Computed values

NaO₄PbRb₃ (space group #14) was studied in r2SCAN, where its bulk modulus K equals 34 GPa.
Within r2SCAN, MgN₄Zr₃ (space group #139) is found to have a bulk modulus K of 240 GPa.
AsO₆Sr₂Y (space group #225) was studied in r2SCAN, where its bulk modulus K equals 159 GPa.
Within r²SCAN+rVV10, BiGeLa₄N (space group #63) is found to have a bulk modulus K of 64 GPa.
C4H2N5NaO (space group P21/c) was studied in r²SCAN+rVV10, where its bulk modulus K equals 20 GPa.
Within r2SCAN, CMnZr (space group #189) is found to have a bulk modulus K of 182 GPa.
Within r2SCAN, Ag₂Ba₃Zn₂ (space group #71) is found to have a bulk modulus K of 22 GPa.
Rh₃V₂Zn (space group #123) was studied in r2SCAN, where its bulk modulus K equals 215 GPa.
Within r2SCAN, Na₄O₃Sn (space group #9) is found to have a bulk modulus K of 40 GPa.
Ba2LaFe3O9 (space group P-3m1) was studied in r²SCAN+U, where its bulk modulus K equals 163 GPa.
MgSi₃Y (space group #63) was studied in r2SCAN, where its bulk modulus K equals 79 GPa.
Within r2SCAN, Mg5Rh4Pd (space group P4/mmm) is found to have a bulk modulus K of 123 GPa.
Ag₅IrLa₆ (space group #65) was studied in r2SCAN, where its bulk modulus K equals 60 GPa.
Within r²SCAN+rVV10, Al₂I₂La₃ (space group #12) is found to have a bulk modulus K of 41 GPa.
Within r2SCAN, InVSe3 (space group P21/m) is found to have a bulk modulus K of 22 GPa.
Within r2SCAN, As₂C₃Zr₅ (space group #166) is found to have a bulk modulus K of 180 GPa.
Within r2SCAN, InNi₄Sc₅ (space group #123) is found to have a bulk modulus K of 103 GPa.
Within r2SCAN, CuNbPd₄ (space group #12) is found to have a bulk modulus K of 190 GPa.
C₄H₁₂ORe (space group #15) was studied in r²SCAN+rVV10, where its bulk modulus K equals 12 GPa.
Within r²SCAN+U, CrO₆SbZn₂ (space group #11) is found to have a bulk modulus K of 202 GPa.
Ba3Nb2S7 (space group I4/mmm) was studied in r²SCAN+rVV10, where its bulk modulus K equals 77 GPa.
B₆Mg₂Nb (space group #191) was studied in r2SCAN, where its bulk modulus K equals 200 GPa.
Within r²SCAN+U, Ba₂Fe₂O₅ (space group #123) is found to have a bulk modulus K of 126 GPa.
Within r2SCAN, Al₅Sc₄Ti (space group #123) is found to have a bulk modulus K of 86 GPa.
Al₂FeRh₄Zn (space group #123) was studied in r2SCAN, where its bulk modulus K equals 213 GPa.
Within r2SCAN, NW (space group #221) is found to have a bulk modulus K of 374 GPa. Experiment gives NW (P-6m2) a bulk modulus of 383 GPa.
MnPd₅ (space group #189) was studied in r2SCAN, where its bulk modulus K equals 168 GPa.
Within r²SCAN+U, CuLa₂MnO₈Sr₂ (space group #12) is found to have a bulk modulus K of 143 GPa.
ordered ScSb₀.₈As₀.₂ (space group #139) was studied in r2SCAN, where its bulk modulus K equals 73 GPa.
Within r2SCAN, CuLa₃O₆ (space group #10) is found to have a bulk modulus K of 128 GPa.
Within r2SCAN, C₄HfNb₅ (space group #12) is found to have a bulk modulus K of 234 GPa.
Within r2SCAN, SmCu2Si2 (space group I4/mmm) is found to have a bulk modulus K of 123 GPa.